{"formula": "Ba4Zr3S10", "sg": "I4/mmm", "case": "+1.5% uniaxial strain along [110]", "xc": "CHGNet 0.3.0 (machine-learned potential)", "mean atomic volume [Å^3/atom]": 27.0}
{"formula": "ordered PtS1.6Se0.4", "sg": "P-3m1, no. 164", "xc": "SevenNet-0+D3(BJ) (machine-learned potential)", "mean atomic volume [Å^3/atom]": 18.0}
{"formula": "YCu2Al3", "sg": "P6/mmm, no. 191", "xc": "PET-OMat-S (machine-learned potential)", "mean atomic volume [Å^3/atom]": 16.8}
{"formula": "D022 VAl3", "xc": "LDA", "mean atomic volume [Å^3/atom]": 14.0}
{"formula": "C6H4ClNO", "sg": "P21, no. 4", "case": "-2% biaxial strain in the (100) plane", "xc": "rVV10", "mean atomic volume [Å^3/atom]": 11.1}
{"formula": "Ge4SeTe3", "sg": "Pm", "case": "-1.6% uniaxial strain along [100]", "xc": "rev-vdW-DF2", "mean atomic volume [Å^3/atom]": 26.5}
{"formula": "In3Y4Fe2", "sg": "P2/m, no. 10", "xc": "HSE06", "remark": "doubtful", "mean atomic volume [Å^3/atom]": 24.2}
{"formula": "ZrPt4S7Se3", "sg": "P3m1, no. 156", "xc": "rev-vdW-DF2", "mean atomic volume [Å^3/atom]": 19.6}
{"formula": "Ni3Au2AgSn2", "sg": "Amm2, no. 38", "xc": "PET-OMat-S (machine-learned potential)", "mean atomic volume [Å^3/atom]": 16.3}
{"formula": "SiO2", "sg": "P212121", "case": "+1% biaxial strain in the (001) plane", "xc": "non-SCC DFTB (tight binding)", "mean atomic volume [Å^3/atom]": 13.8, "experiment": "unstrained SiO2 (P212121): volume 15.57 Å³/atom (diffraction)"}
{"formula": "Bi2Se3", "sg": "Pccn, no. 56", "xc": "PBEsol", "mean atomic volume [Å^3/atom]": 30.6, "experiment": "Bi2Se3 (R-3m): volume 28.38 Å³/atom (diffraction)"}
{"formula": "CsAuO", "sg": "Cmcm, no. 63", "xc": "HSE06", "mean atomic volume [Å^3/atom]": 32.0, "experiment": "CsAuO (I4/mmm): volume 26.54 Å³/atom (diffraction)"}
{"formula": "Ca5TaSb3O15", "sg": "P3m1, no. 156", "xc": "PBEsol", "mean atomic volume [Å^3/atom]": 12.7}
{"formula": "C22H24S2", "sg": "P-1, no. 2", "xc": "PET-OMAD-S+D3(BJ) (machine-learned potential)", "mean atomic volume [Å^3/atom]": 8.8, "experiment": "volume 9.79 Å³/atom (300 K, diffraction)"}
{"formula": "Ti2SnPtS8", "sg": "P2/m", "case": "+0.5% biaxial strain in the (001) plane", "xc": "r2SCAN+D3(BJ)", "mean atomic volume [Å^3/atom]": 20.3}
{"formula": "Ga7AlSe5S3", "sg": "P3m1, no. 156", "xc": "r2SCAN+D3(BJ)", "mean atomic volume [Å^3/atom]": 23.4}
{"formula": "Zr5IrIn4", "sg": "P4/mmm, no. 123", "xc": "PET-OMat-S (machine-learned potential)", "mean atomic volume [Å^3/atom]": 21.3}
{"formula": "CH3GeNO", "sg": "Pnma, no. 62", "case": "at 2 GPa", "xc": "rVV10", "mean atomic volume [Å^3/atom]": 11.1}
{"formula": "K3Ag3SbAs", "sg": "R3m, no. 160", "case": "at 6 GPa", "xc": "r2SCAN+SOC", "mean atomic volume [Å^3/atom]": 24.9}
{"formula": "IrCuAl2", "sg": "Cmme", "case": "at 3 GPa", "xc": "optB88-vdW", "mean atomic volume [Å^3/atom]": 13.6}
{"formula": "CaCoGe", "sg": "P4/nmm, no. 129", "xc": "SevenNet-l3i5 (machine-learned potential)", "remark": "doubtful: it relaxed to a cell whose proportions differ from the given one's by over 8%", "mean atomic volume [Å^3/atom]": 21.2}
{"formula": "In3AlNP3", "sg": "Amm2, no. 38", "xc": "PBEsol", "mean atomic volume [Å^3/atom]": 21.1}
{"formula": "Pt5Ag3", "sg": "Amm2, no. 38", "case": "+1% biaxial strain in the (001) plane", "xc": "PET-OMat-S (machine-learned potential)", "mean atomic volume [Å^3/atom]": 16.4}
{"formula": "Al5P2AsSb2", "sg": "P1, no. 1", "xc": "HSE06", "mean atomic volume [Å^3/atom]": 24.1}
{"formula": "Cs2InSb", "sg": "P21/m, no. 11", "case": "+1% uniaxial strain along [010]", "xc": "r2SCAN", "mean atomic volume [Å^3/atom]": 49.9}
{"formula": "BeZnTe2", "sg": "Pm, no. 6", "case": "Pm order with 58% unlike pairs", "xc": "PBEsol", "mean atomic volume [Å^3/atom]": 24.8}
{"formula": "Hf2Zr2S5Te3", "sg": "Pm, no. 6", "case": "-1.2% uniaxial strain along [001]", "xc": "r2SCAN+D3(BJ)", "mean atomic volume [Å^3/atom]": 25.8}
{"formula": "Cu8Ru", "sg": "I4/mmm, no. 139", "xc": "LDA", "mean atomic volume [Å^3/atom]": 11.3}
{"formula": "Mn2AlSi", "sg": "I4/mmm, no. 139", "case": "spins ferromagnetic", "xc": "r2SCAN", "mean atomic volume [Å^3/atom]": 12.4}
{"formula": "Hf2VIn", "sg": "P4/mmm, no. 123", "case": "+0.5% biaxial strain in the (001) plane", "xc": "r2SCAN", "mean atomic volume [Å^3/atom]": 19.7}
{"formula": "B2 RhIn", "case": "+1.5% biaxial strain in the (001) plane", "xc": "PBEsol", "mean atomic volume [Å^3/atom]": 16.3, "experiment": "unstrained RhIn (Pm-3m): volume 16.32 Å³/atom (diffraction)"}
{"formula": "SrLaCu2Ge12", "sg": "I4/mmm", "case": "-0.5% biaxial strain in the (100) plane", "xc": "PET-OMat-S (machine-learned potential)", "mean atomic volume [Å^3/atom]": 20.9}